Calculations on ZrHfCN (No. 123) with PET-OMat-S (machine-learned potential) yield a volume of 12.3 Å³/atom. Calculations on hcp Y (P63/mmc) (+1.5% biaxial strain in the (0001) plane) with DFT (r2SCAN) yield a volume of 34.3 Å³/atom. Experimentally, unstrained Y (P63/mmc) has a volume of 33.01 Å³/atom (diffraction). Calculations on Hg2Ge (No. 225) with PET-OMAD-S (machine-learned potential) yield a volume of 23.7 Å³/atom. With DFT (PBE), we obtain for Hf2Si (No. 140) a volume of 18.7 Å³/atom.